First-principles data

optB88-vdW run on NbAg3Se4 in P-43m, No. 215 finished: directional harmonic mean hole mass ⟨1/mh*⟩⁻¹ = 0.671 m_e
DFT (PBEsol) run on Al5P4As in Imm2, No. 44 finished: vL (polycrystal) = 7.348 km s⁻¹, vt (polycrystal) = 4.095 km s⁻¹, θD^el = 492.8 K
DFT (PBEsol) run on BeHF in I212121, No. 24, (100) biaxial strain, ε = -2% finished: average volume per atom = 10.1 Å^3/atom
rVV10 run on SnHfSe2Te2 in Pm, No. 6 (remark: without LO-TO splitting) finished: highest Γ-point phonon frequency = 191 cm-1
MACE-MPA-0 (machine-learned potential) run on L21 ZnNi2Ge finished: average volume per atom = 12.4 Å^3/atom
MS2 run on Sr2NCl in P63/mmc, on the lattice of Ca2NCl finished: theoretical energy gap = 1.83 eV
DFT (PBEsol) run on Sr4SbAs in Cmcm, No. 63 (remark: without LO-TO splitting) finished: highest Γ-point phonon frequency = 160 cm-1
HSE06+D3(BJ) run on PtSSe in C2/m, No. 12, (100) biaxial strain, ε = +2.4% finished: theoretical Eg (direct) = 1.393 eV, ΔE vs. the undeformed cell = 15.24 meV per atom, average in-plane stress (tensile positive) = 4.998 GPa
rVV10 run on SnTiNb2S8 in P-1, No. 2, +3% uniaxial strain parallel to [001] (remark: without LO-TO splitting) finished: highest Γ-point phonon frequency = 321 cm-1
DFT (PBEsol) run on TiTaSiC3 in P3m1, No. 156 finished: average volume per atom = 12.3 Å^3/atom
hybrid DFT (HSE06) run on ZnCdMg2O4 in Pmmm, No. 47 finished: theoretical Eg (direct) = 2.483 eV, directional harmonic mean hole mass ⟨1/mh*⟩⁻¹ = 0.790 m_e
DFT-LDA run on ZnYAgCa in P4mm, No. 99 finished: theoretical energy gap = 0.00 eV
TASK run on Hg2CdMgS4 in I-42m, No. 121 finished: electron band mass = 0.21 m_e
hybrid DFT (HSE06) run on Au2CdSiSe4 in I-42m finished: theoretical Eg (direct) = 0.434 eV, directional harmonic mean hole mass ⟨1/mh*⟩⁻¹ = 0.142 m_e
hybrid DFT (HSE06) run on scheelite-type MoBaO4, (001) biaxial strain, ε = +0.75% finished: theoretical Eg (direct) = 5.566 eV; vs measured: unstrained MoBaO4 (scheelite, I41/a): optical gap = 4.47 eV (powder, ball-milled 30 min at 850 rpm, crystallite size 27 nm, UV-Vis absorption)
SevenNet-l3i5 (machine-learned potential) run on Ni3Pt6Nb2Sc in C2/m, No. 12 finished: average volume per atom = 15.0 Å^3/atom
MACE-MPA-0 (machine-learned potential) run on LiAgTa2O6 in R3 finished: isotropic shear modulus μ (Hill approximation) = 64.77 GPa, Hill-averaged Young's modulus = 163.0 GPa, maximum zone-centre vibrational frequency of the computational cell = 889.2 cm-1, mixing energy relative to LiTaO3 and AgTaO3 in the R3c structure = 15.24 meV per atom, Voigt-Reuss-Hill Poisson ratio ν_VRH = 0.258, vL (polycrystal) = 4.991 km s⁻¹
hybrid DFT (HSE06) run on Heusler Fe2MnSi, +0.75% uniaxial strain parallel to [001] finished: total magnetic moment per atom = 2.17 Bohr magnetons per atom; vs measured: unstrained Fe2MnSi (Fm-3m): saturation moment per atom = 0.625 μB (isothermal magnetization at 100 K)
DFT (PBEsol) run on Li4K2PSb in Pmm2, No. 25 finished: average volume per atom = 24.0 Å^3/atom
hybrid DFT (HSE06) run on Ni7Zn in Fm-3m finished: theoretical energy gap = 0.00 eV
DFT (PBEsol) run on CdSnGeZnO4 in Pm, +3% shear strain between [010] and [001] (remark: without LO-TO splitting) finished: highest Γ-point phonon frequency = 590 cm-1
hybrid DFT (HSE06) run on PoO2 in Fm-3m, +2% biaxial strain in the (001) plane (remark: without LO-TO splitting) finished: highest Γ-point phonon frequency = 482 cm-1
DFT (r2SCAN) run on Ga3NAs2 in P3m1 finished: average volume per atom = 18.8 Å^3/atom
DFT (PBEsol) run on Zn2Zr3Hf5Mg2 in Imm2, No. 44 finished: vL (polycrystal) = 3.980 km s⁻¹, vt (polycrystal) = 2.154 km s⁻¹, θD^el = 260.5 K